| compound | symmetry | case | functional | atomic volume [A^3/atom] | experiment |
|---|---|---|---|---|---|
| AuGaS2 | I-42d, tetragonal | - | DFT-r2SCAN | 21.4 | - |
| N-niobium pentoxide | C2/m, monoclinic | - | optB88-vdW | 14.3 | Nb2O5 (C2/c): volume 11.91 Å³/atom (diffraction) |
| B11 AgTi | - | - | DFT-r2SCAN | 17.1 | AgTi (P4/mmm): volume 17.17 Å³/atom (diffraction) |
| AgRh7 | Fm-3m, cubic | -2.4% (001) biaxial strain | PET-MAD-S 1.6 (machine-learned potential) | 13.7 | - |